{"compound": "BaHg", "space_group": "Pm-3m", "system": "biaxially strained by +1% in the (001) plane", "method": "PBE", "average volume per atom [Å³ per atom]": 37.8}
{"compound": "β-trisilicon tetranitride", "space_group": "P6_3/m", "system": "external pressure of 2 GPa", "observed": "Si3N4 (P63/m) at ambient pressure: volume = 10.39 Å³/atom (200 K, diffraction)", "method": "PBE", "average volume per atom [Å³ per atom]": 10.5}
{"compound": "ferrosoferric oxide", "space_group": "Fd-3m", "system": "external pressure of 8 GPa", "observed": "Fe3O4 (magnetite, Fd-3m) at ambient pressure: saturation moment per atom = 0.586 μB (0 K)", "method": "r²SCAN+rVV10", "magnetic moment per atom [μ_B/atom]": 0.57}
{"compound": "ThTi2O6", "space_group": "C2/c", "system": "+0.5% uniaxial strain along [010]", "observed": "unstrained ThTi2O6 (brannerite (monoclinic), C2/m): highest zone-centre phonon = 765 cm⁻¹ (ceramic, Raman spectroscopy)", "method": "PBEsol", "remark": "without LO-TO splitting", "ω_max(Γ) [1/cm]": 721}
{"compound": "AlIn2Ga3N6", "space_group": "Cm", "system": "+0.5% uniaxial strain along [100]", "method": "LDA", "average electron effective mass [m0]": 0.15}
{"compound": "K3BaSe2I", "space_group": "P4/mmm", "method": "PET-OMat-S (machine-learned potential)", "GH [GPa]": 7.74, "Young's modulus (Voigt–Reuss–Hill average) [GPa]": 20.41, "C11 [GPa]": 40.85, "C12 [GPa]": 9.53, "C13 [GPa]": 5.41, "C33 [GPa]": 46.12}
{"compound": "arsenic(III) telluride", "system": "free-standing 2D crystal, isotropic in-plane strain of +0.8%", "method": "CHGNet 0.3.0 (machine-learned potential)", "remark": "without LO-TO splitting", "ω_max(Γ) [1/cm]": 193}
{"compound": "Mg4SSeTe2", "space_group": "P-42m", "system": "biaxially strained by -1% in the (001) plane", "method": "HSE06@PBE", "theoretical minimum direct band gap [eV]": 2.609}
{"compound": "GeSi2", "space_group": "C2/m", "system": "biaxially strained by -3% in the (001) plane", "method": "PW91", "average volume per atom [Å³ per atom]": 20.9}
{"compound": "AgCu2Al", "space_group": "R3m", "method": "EAM (force field)", "compression modulus [GPa]": 115}
{"compound": "BaCaTi2O6", "space_group": "P4mm", "method": "MACE-MPA-0 (machine-learned potential)", "average volume per atom [Å³ per atom]": 12.8}
{"compound": "Ni2Au3Al3", "space_group": "P4mm", "method": "r2SCAN", "theoretical band gap [eV]": 0.00}
{"compound": "Li2SrNb2O7", "space_group": "I4/mmm", "observed": "volume = 11.76 Å³/atom (diffraction)", "method": "r²SCAN+rVV10", "average volume per atom [Å³ per atom]": 11.6}
{"compound": "Pb5S2Se3", "space_group": "C2/m", "method": "PBE", "theoretical band gap [eV]": 0.39}
{"compound": "MgCdSe2", "space_group": "P3m1", "method": "PBE", "lowest zone-center optical phonon frequency (negative if imaginary) [1/cm]": 43.54}
{"compound": "MnCoPt6", "space_group": "Pmm2", "method": "PBEsol", "magnetic moment per atom [μ_B/atom]": 0.88}
{"compound": "δ-hafnium mononitride", "system": "biaxially strained by -0.5% in the (001) plane", "method": "PET-OMat-S (machine-learned potential)", "remark": "without LO-TO splitting", "ω_max(Γ) [1/cm]": 487}
{"compound": "smithsonite (zinc(II) carbonate)", "system": "+1.5% biaxial (0001) strain at constant perpendicular cell length", "method": "MACE-MPA-0 (machine-learned potential)", "strain energy Es [meV atom⁻¹]": 4.156, "average in-plane normal stress (+ tensile, − compressive) [GPa]": 4.355}
{"compound": "In4Se3S", "space_group": "Cm", "system": "biaxially strained by +3% in the (100) plane", "method": "PBE+D3(BJ)", "lattice parameter a [angstrom]": 16.26, "length of lattice vector b [angstrom]": 4.119, "length of lattice vector c [angstrom]": 7.131, "density ρ [g cm⁻³]": 5.119, "average nearest-neighbour interatomic distance [angstrom]": 2.642, "shortest bond length from Se to its first coordination sphere [angstrom]": 2.677}
{"compound": "Zn3SiS", "space_group": "P3m1", "method": "r2SCAN", "average volume per atom [Å³ per atom]": 18.8}
{"compound": "Al6P5As", "space_group": "P3m1", "system": "-1% biaxial strain in the (0001) plane", "method": "PBEsol", "lattice parameter a [angstrom]": 3.854, "length of lattice vector c [angstrom]": 19.18, "density ρ [g cm⁻³]": 2.636, "average nearest-neighbour interatomic distance [angstrom]": 2.367, "shortest bond length from Al to its first coordination sphere [angstrom]": 2.363, "maximum distance from Al to its first-shell neighbors [angstrom]": 2.449}
{"compound": "HfSc2Fe", "space_group": "P4/mmm", "method": "PET-OMat-S (machine-learned potential)", "GH [GPa]": 31.52, "Young's modulus (Voigt–Reuss–Hill average) [GPa]": 83.79, "C11 [GPa]": 149.9, "C12 [GPa]": 54.41, "C13 [GPa]": 55.78, "C33 [GPa]": 110.8}
{"compound": "RuBiFe2O6", "space_group": "R3", "system": "external pressure of 3 GPa", "method": "PET-OMat-S (machine-learned potential)", "average volume per atom [Å³ per atom]": 11.7}
{"compound": "Cu2ZnO4", "space_group": "I4_1/amd", "method": "r2SCAN", "lowest zone-center optical phonon frequency (negative if imaginary) [1/cm]": 89.29}